First-principles data

[PBE+SOC] marcasite-type RuAs2 (Pnnm), +0.75% uniaxial strain along [010]: average volume per atom = 17.3 Å³/atom; vs measured: unstrained RuAs2 (Pnnm): volume 16.61 Å³/atom (diffraction)
[PBE] InHgAsS3 (Cc), +1.5% biaxial strain in the (001) plane: average volume per atom = 26.7 Å³/atom
[PBE+D3(BJ)] ZnSnO2 (P4mm), at 2 gigapascals: average volume per atom = 15.6 Å³/atom
[PBEsol] Ni3Pt2Fe3 (P4mm), uniaxial strain ε = -3% along [110]: average volume per atom = 11.9 Å³/atom
[PBE] Nb7WCN5 (Amm2): average volume per atom = 11.9 Å³/atom
[PBEsol] MgSnO3 (I4/mcm): average volume per atom = 11.9 Å³/atom
[MACE-MPA-0 (machine-learned potential)] Ti2GaAl (P4/mmm), +1.5% biaxial strain in the (001) plane: average volume per atom = 16.1 Å³/atom
[PBEsol] In2Na2GeS6 (Cc), uniaxial strain ε = -0.8% along [001]: average volume per atom = 25.1 Å³/atom; vs measured: unstrained In2Na2GeS6 (Cc): volume 25.07 Å³/atom (293 K, diffraction)
[PET-MAD-S 1.6 (machine-learned potential)] CuPt-ordered AlGaAs2: average volume per atom = 22.9 Å³/atom
[PBEsol] Ti3ZrSe8 (P-4m2), +1% (100) biaxial strain: average volume per atom = 22.8 Å³/atom
[r2SCAN+rVV10] Hf3ZrO8 (Amm2): average volume per atom = 11.0 Å³/atom
[RPBE+D3] NaS2 (I-42d): average volume per atom = 23.0 Å³/atom; vs measured: volume 22.62 Å³/atom (diffraction)